Simulation summary

Pb4SnS4Se (R3m) was studied in r²SCAN+rVV10 (remark: doubtful), where its directional harmonic mean hole mass ⟨1/mh*⟩⁻¹ equals 0.109 m_0.

ordered MgPbSe₁.₅Te₀.₅ (Cm, no. 8) was studied in GGA-PBEsol, where its lowest zone-center optical phonon frequency (negative if imaginary) equals 48.07 1/cm, its mean clamped-ion dielectric constant equals 13.74 and its mean long-wavelength refractive index equals 3.706.

Within PBEsol+D3(BJ), KCuO₂ (Cmcm, no. 63) is found to have a volume per atom of 16.2 A^3/atom. In the lab, it shows a volume of 17.33 Å³/atom (diffraction).

SnZrCl₆ (R-3, no. 148) (uniaxial strain ∥ [0001]: -0.8%) was studied in SOGGA (remark: without LO-TO splitting), where its highest Γ-point phonon frequency equals 323 1/cm.

Within r2SCAN meta-GGA, CaZnW₂O₈ (I-4, no. 82) is found to have a ρ of 6.991 g/cm³, a ⟨dNN⟩ of 1.885 Å, an a of 5.109 Å, a lattice parameter c of 10.94 Å, an average nearest-neighbor distance around Ca (CN = 8) of 2.391 Å and an average nearest-neighbor distance around Zn (CN = 8) of 2.316 Å.

NbMoW (Imma, no. 74) was studied in HSE06 hybrid DFT, where its density of electronic states g(E) within roughly 0.2 eV on either side of the Fermi level equals 0.723 states/eV per atom.

Zr₅Zn (P-62m, no. 189) (sheared by +0.75% between the [1-100] and [11-20] axes) was studied in HSE06 hybrid DFT, where its density of electronic states g(E) within roughly 0.2 eV on either side of the Fermi level equals 0.540 states/eV per atom, its ΔE vs. the undeformed cell equals 0.212 meV/atom and its τ equals 0.415 GPa.

RbInI₂ (C2/c, no. 15) was studied in DSH, where its theoretical band gap equals 3.57 eV.

Within r2SCAN meta-GGA, ordered In₀.₄Ga₀.₆As₀.₈Sb₀.₂ (Cm, no. 8) is found to have a volume per atom of 26.1 A^3/atom.

MgIn2HfO6 (R3) was studied in GGA-PBEsol, where its static dielectric constant equals 14.6.

Within r2SCAN meta-GGA, Zr₂MoIn (P4/mmm, no. 123) is found to have a volume per atom of 20.5 A^3/atom.

LuRuZn2 (I4/mmm) was studied in PET-OMAD-S (machine-learned potential), where its C44 equals 67.93 GPa, its Poisson's ratio (Voigt–Reuss–Hill average) equals 0.364, its longitudinal wave velocity of the polycrystalline aggregate equals 4.165 km s⁻¹, its transverse elastic wave velocity in the polycrystal equals 1.928 km s⁻¹ and its ΘD (elastic) equals 257.9 K.

Ga₂Se₃ (I4₁md, no. 109) was studied in r2SCAN meta-GGA, where its mean clamped-ion dielectric constant equals 5.470, its mean long-wavelength refractive index equals 2.339 and its double refraction (ne − no) equals -0.069. In experiments on Ga2Se3 (F-43m), the refractive index is 2.7 (Wemple-DiDomenico fit to the index from reflectance below the gap). In experiments on Ga2Se3 (phase not stated), the electronic permittivity is 8.9.

Ga3In2P4Sb (Cm) was studied in optPBE-vdW (remark: doubtful: the gap is so narrow that the bands may be inverted), where its electron effective mass m* equals 0.03 m_0.

La₃Ge (I4/mmm, no. 139) was studied in WC, where its density of electronic states g(E) within roughly 0.2 eV on either side of the Fermi level equals 1.179 states/eV per atom and its Fermi velocity averaged over the Fermi surface equals 4.199 10⁵ m/s.

Cu₂PdZn₄ (I4/mmm, no. 139) was studied in r2SCAN meta-GGA, where its enthalpy of formation equals -0.17 eV/atom.

Within HSE06 hybrid DFT, Sn₂As₂Te₅ (Cm, no. 8) is found to have a theoretical band gap of 0.00 eV.

stannite CuMn₂InSe₄ ((001) biaxial strain, ε = -0.75%) was studied in GGA-PBEsol, where its theoretical band gap equals 0.83 eV.

Within HSE06 hybrid DFT, CaLaAl₂Si₂ (P-3m1, no. 164) is found to have a bulk modulus B of 67 GPa.

Sc₂SbSe (P4/mmm, no. 123) (fixed In₂SbSe cell) was studied in r2SCAN meta-GGA (remark: without LO-TO splitting), where its highest Γ-point phonon frequency equals 203 1/cm.

Rh₂CuAl₂ (P3m1, no. 156) was studied in GGA-PBEsol (remark: without LO-TO splitting), where its highest Γ-point phonon frequency equals 362 1/cm.

Ga₄CO₄ (I-4, no. 82) (uniaxial strain ∥ [110]: +1.5%) was studied in HSE06 hybrid DFT, where its theoretical band gap equals 3.46 eV.

InGaSe₃ (Cc, no. 9) was studied in GGA-PBEsol, where its G_Hill equals 16.36 GPa, its Young's modulus (Voigt–Reuss–Hill average) equals 40.82 GPa, its highest phonon frequency at q = 0 for the cell used in the calculation equals 272.4 1/cm, its Poisson's ratio (Voigt–Reuss–Hill average) equals 0.247, its longitudinal wave velocity of the polycrystalline aggregate equals 3.045 km s⁻¹ and its transverse elastic wave velocity in the polycrystal equals 1.764 km s⁻¹.

Within HSE06 hybrid DFT, InHHfF₆ (P1, no. 1) is found to have a theoretical Eg^dir of 5.417 eV, a G_Hill of 2.43 GPa, a Young's modulus (Voigt–Reuss–Hill average) of 6.28 GPa, a Poisson's ratio (Voigt–Reuss–Hill average) of 0.291, a longitudinal wave velocity of the polycrystalline aggregate of 1.483 km s⁻¹ and a transverse elastic wave velocity in the polycrystal of 0.805 km s⁻¹.